Computed values

Mg3ZnO4 [Pm-3m], at 5 GPa by GGA-PBEsol (remark: without LO-TO splitting) => highest Γ-point phonon frequency 537 cm-1
ScSbSeTe2 [Cm] by PET-OMat-S (machine-learned potential) (remark: without LO-TO splitting) => highest Γ-point phonon frequency 240 cm-1
MoSSe [P-6m2], -2.4% uniaxial strain along [1-100], other dimensions held by GFN1-xTB (tight binding) (remark: doubtful: it relaxed to a cell whose proportions differ from the given one's by over 8%; without LO-TO splitting) => highest Γ-point phonon frequency 397 cm-1 [measured: MoSSe (P3m1): highest zone-centre phonon = 442 cm⁻¹ (film, 1 layer, 10 K, Raman)]
hcp Pd by PET-OMat-S (machine-learned potential) (remark: without LO-TO splitting) => highest Γ-point phonon frequency 205 cm-1
FeSe, 2D slab, +2% uniaxial strain along a shortest lattice vector by MACE-MPA-0 (machine-learned potential) (remark: without LO-TO splitting) => highest Γ-point phonon frequency 277 cm-1
cubic Na<sub>3</sub>AgO [Pm-3m], -0.8% biaxial strain in the (001) plane by LDA (remark: without LO-TO splitting) => highest Γ-point phonon frequency 398 cm-1
zinc-blende InSb by r²SCAN (remark: without LO-TO splitting) => highest Γ-point phonon frequency 174 cm-1 [measured: highest zone-centre phonon = 179.5 cm⁻¹ (300 K, THz-TDS and far-FTIR reflectivity)]
monoclinic ZnVAsO<sub>6</sub> [Cm] by PET-OMat-S (machine-learned potential) (remark: without LO-TO splitting) => highest Γ-point phonon frequency 932 cm-1
tetragonal CsSn<sub>4</sub>As<sub>3</sub> [P4/mmm] by PET-MAD-S 1.6 (machine-learned potential) (remark: doubtful: it relaxed to a cell whose proportions differ from the given one's by over 8%; without LO-TO splitting) => highest Γ-point phonon frequency 166 cm-1
zinc-blende CdTe [F-43m], +3.6% uniaxial strain along [001], other dimensions held by Stillinger-Weber (force field) (remark: without LO-TO splitting) => highest Γ-point phonon frequency 165 cm-1 [measured: unstrained CdTe (F-43m): highest zone-centre phonon = 141 cm⁻¹ (Raman scattering)]
trigonal ZrSe<sub>2</sub> [P-3m1], -1.5% uniaxial strain along [11-20] by LDA (remark: without LO-TO splitting) => highest Γ-point phonon frequency 254 cm-1
tetragonal CsAgMgSe<sub>2</sub> [P-4m2] by GGA-PBEsol (remark: without LO-TO splitting) => highest Γ-point phonon frequency 255 cm-1
LiAgB2Si2 [P-3m1] by PET-OMat-S (machine-learned potential) (remark: without LO-TO splitting) => highest Γ-point phonon frequency 775 cm-1
2H-Si<sub>0.5</sub>Ge<sub>0.5</sub> by optB88-vdW (remark: without LO-TO splitting) => highest Γ-point phonon frequency 396 cm-1 [measured: Si0.5Ge0.5 (diamond-type random alloy, Fd-3m): highest zone-centre phonon = 490 cm⁻¹ (film, 300 K, Raman scattering)]
trigonal ScInGaN<sub>3</sub> [P-3m1] by GGA-PBE (remark: without LO-TO splitting) => highest Γ-point phonon frequency 623 cm-1
tetragonal IrPt [P4/mmm] by MACE-MPA-0 (machine-learned potential) (remark: without LO-TO splitting) => highest Γ-point phonon frequency 170 cm-1
trigonal ordered Ga<sub>0.75</sub>Al<sub>0.25</sub>N [P3m1], +3% biaxial strain in the (0001) plane by PET-MAD-S 1.6 (machine-learned potential) (remark: without LO-TO splitting) => highest Γ-point phonon frequency 749 cm-1
C11b NbSi<sub>2</sub>, -0.5% biaxial strain in the (001) plane by LDA (remark: without LO-TO splitting) => highest Γ-point phonon frequency 332 cm-1
wurtzite AlN [P6<sub>3</sub>mc], +3% biaxial strain in the (0001) plane, other dimensions held by r²SCAN (remark: without LO-TO splitting) => highest Γ-point phonon frequency 703 cm-1 [measured: AlN (F-43m): highest zone-centre phonon = 646 cm⁻¹ (film, infrared spectroscopic ellipsometry)]
tetragonal RhRuAl<sub>2</sub> [P4/mmm] by GGA-PBE (remark: without LO-TO splitting) => highest Γ-point phonon frequency 340 cm-1
zinc-blende FeN [F-43m], +2.4% biaxial strain in the (001) plane, other dimensions held by PET-MAD-S 1.6 (machine-learned potential) (remark: without LO-TO splitting) => highest Γ-point phonon frequency 620 cm-1
zinc-blende GaN [F-43m], +2.4% biaxial strain in the (110) plane, other dimensions held by PET-OMat-S (machine-learned potential) (remark: without LO-TO splitting) => highest Γ-point phonon frequency 487 cm-1 [measured: unstrained GaN (F-43m): highest zone-centre phonon = 552 cm⁻¹]
rhombohedral perovskite KNbO<sub>3</sub>, at 6 GPa by SevenNet-0 (machine-learned potential) (remark: without LO-TO splitting) => highest Γ-point phonon frequency 564 cm-1 [measured: KNbO3 (R3m) at ambient pressure: highest zone-centre phonon = 600 cm⁻¹ (A1(TO) frequency)]
trigonal Si<sub>3</sub>Ge<sub>2</sub>Sn [P3m1], +1% biaxial strain in the (0001) plane, other dimensions held by PET-MAD-S 1.6 (machine-learned potential) (remark: without LO-TO splitting) => highest Γ-point phonon frequency 463 cm-1